First-principles data

SrZrAu2Zn2 (P-3m1)
functional: r2SCAN meta-GGA
formation energy: -0.57 eV/atom

Mo7Ti (P4/mmm, #123), (001)-plane biaxial strain: -3%, cell clamped out of plane
functional: HISS
theoretical band gap: 0.00 eV

Al3GaIn2As6 (P3m1, #156)
functional: r2SCAN meta-GGA
lowest optical phonon at the zone centre (negative if imaginary): 34.72 cm⁻¹
mean lattice thermal conductivity at 300 K: 20.51 W/(m K)
lattice thermal conductivity across the c axis at 300 K: 25.71 W/(m K)
mean lattice thermal conductivity at 300 K with a single isotope of each element: 20.58 W/(m K)

ZrZn3 (Pm-3m)
functional: r2SCAN meta-GGA
density of states within about 0.2 eV of the Fermi level: 0.614 states/eV per atom
mean Fermi velocity: 4.644 10⁵ m/s
Drude plasma energy (mean over directions): 4.956 eV
resistivity times mean free path, ρλ (mean over directions): 10.54 10⁻¹⁶ Ω m²

NiAgRuTa (Pmmm, #47)
functional: WC
density of states within about 0.2 eV of the Fermi level: 0.221 states/eV per atom
mean Fermi velocity: 3.680 10⁵ m/s

Ag2GeCdCl6 (R3, #146)
functional: HSE06 hybrid DFT
volume: 24.8 Å³/atom

In4NSb2As (Cm, #8)
functional: r2SCAN meta-GGA
density of states within about 0.4 eV of the Fermi level: 0.126 states/eV per atom
highest zone-centre vibration of the computed cell: 495.2 cm⁻¹

Cu2AgPd3 (P-3m1, #164), sheared by +1.2% between the [11-20] and [0001] axes
functional: r²SCAN+SOC
density of states within about 0.2 eV of the Fermi level: 0.448 states/eV per atom

Sr2PtCoSi2 (P-4m2)
functional: DFT (PBEsol)
bulk modulus: 36 GPa

InPdCuY (F-43m, #216)
functional: DFT-LDA
formation energy: -0.60 eV/atom

Ba4RhAsBrCl (P2/m)
functional: optB86b-vdW
energy of mixing from Ba4RhAsBr2 and Ba4RhAsCl2 in the P2/m structure: -2.232 meV/atom

thortveitite-type In2Ge2O7 (C2/m), +2.4% shear strain between [100] and [010]
functional: MACE-MPA-0 (machine-learned potential)
remark: without LO-TO splitting
highest zone-center phonon: 914 cm-1

Co2Sc2Mg (Immm, #71), at 1.5 GPa
functional: r2SCAN meta-GGA
theoretical band gap: 0.00 eV

ZrFe4Si3 (P4/mmm, #123)
functional: SevenNet-0 (machine-learned potential)
lowest optical phonon at the zone centre (negative if imaginary): 88.58 cm⁻¹

La2Au (R-3m), on the lattice of La2Rh
functional: HSEsol
density of states within about 0.2 eV of the Fermi level: 0.824 states/eV per atom
mean Fermi velocity: 4.134 10⁵ m/s

CsNaPH (P3m1), at 1 GPa
functional: optB88-vdW
volume: 25.6 Å³/atom

ordered Ga0.2Al0.8N (I4/m, #87), uniaxial strain ∥ [001]: +0.5%
functional: DFT (PBEsol)
lowest optical phonon at the zone centre (negative if imaginary): 238.7 cm⁻¹
mean lattice thermal conductivity at 300 K: 27.14 W/(m K)
lattice thermal conductivity across the c axis at 300 K: 27.66 W/(m K)
lattice thermal conductivity along the c axis at 300 K: 26.11 W/(m K)
mean lattice thermal conductivity at 300 K with a single isotope of each element: 27.30 W/(m K)

Cr3TiN4 (Pm-3m, #221)
functional: PBEsol+SOC
remark: not the ground state; doubtful: it includes the strain energy of another functional's geometry
energy of mixing from TiN and CrN in the Fm-3m structure: -42.08 meV/atom

ordered RhCd0.5Hg1.5 (Cmmm, #65), uniaxial strain ∥ [010]: -1.5%
functional: r2SCAN meta-GGA
longest distance from Cd to its first shell of neighbours: 2.992 Å
mean transverse strain: 0.565 %

CuGe2P3 (Cm)
functional: vdW-DF2
theoretical band gap: 0.00 eV
experiment: CuGe2P3 (phase not stated): band gap 0.9 eV (298 K)

Cu2NiSn (P4/mmm)
functional: BLYP
volume: 14.7 Å³/atom
experiment: Cu2NiSn (Fm-3m): volume 13.26 Å³/atom (diffraction)

Sn2ZrS2Se4 (P3m1, #156)
functional: HSE06+D3(BJ)
lowest optical phonon at the zone centre (negative if imaginary): 25.44 cm⁻¹

RbNaAsH (P3m1)
functional: PBEsol on HSE06 bands+SOC
electron mobility at 300 K (mean over directions): 104.4 cm²/(V s)
electron mobility at 300 K (in the basal plane): 127.5 cm²/(V s)
electron mobility at 300 K (along c): 58.17 cm²/(V s)

MgBe2ZnS4 (P-42m)
functional: r²SCAN+D3(BJ)-ATM
mean electronic relative permittivity: 4.781
long-wavelength refractive index (mean over directions): 2.187
birefringence (extraordinary less ordinary index): 0.025

InIr5 (P-62m, #189), in the Pt5In lattice
functional: r2SCAN meta-GGA
resistivity times mean free path, ρλ (along c): 8.372 10⁻¹⁶ Ω m²

AuCaGe (P63/mmc, #194), in the CaPtGe lattice
functional: GAM
remark: doubtful: it relaxed to a cell whose proportions differ from the given one's by over 8%
theoretical band gap: 0.00 eV

Sc3Bi2Te (C2/m)
functional: r2SCAN meta-GGA
volume: 26.6 Å³/atom

PtBa3N (Pm-3m, #221)
functional: r2SCAN meta-GGA
density of states within about 0.2 eV of the Fermi level: 0.502 states/eV per atom
Drude plasma energy (mean over directions): 3.037 eV
resistivity times mean free path, ρλ (mean over directions): 26.32 10⁻¹⁶ Ω m²

IrBa2O4 (I4/mmm, #139), uniaxial strain ∥ [110]: -0.5%
functional: DFT (PBEsol)
remark: without LO-TO splitting
highest zone-center phonon: 599 cm-1

PdV5 (Cmmm, #65)
functional: r2SCAN meta-GGA
volume: 13.4 Å³/atom

dimagnesium silicate (P-3m1, #164), +1.5% isotropic strain within the (0001) plane
functional: r2SCAN meta-GGA
lowest optical phonon at the zone centre (negative if imaginary): 160.3 cm⁻¹
mean lattice thermal conductivity at 300 K: 6.603 W/(m K)
lattice thermal conductivity across the c axis at 300 K: 4.217 W/(m K)
lattice thermal conductivity along the c axis at 300 K: 11.38 W/(m K)
mean lattice thermal conductivity at 300 K with a single isotope of each element: 6.709 W/(m K)
experiment: unstrained Mg2SiO4 (forsterite, Pnma): thermal conductivity 5.13 W/(m K) (295 K), thermal conductivity 3.3 W/(m K) (ceramic)

CsKBr2 (R-3m)
functional: DFT-LDA
remark: without LO-TO splitting
highest zone-center phonon: 130 cm-1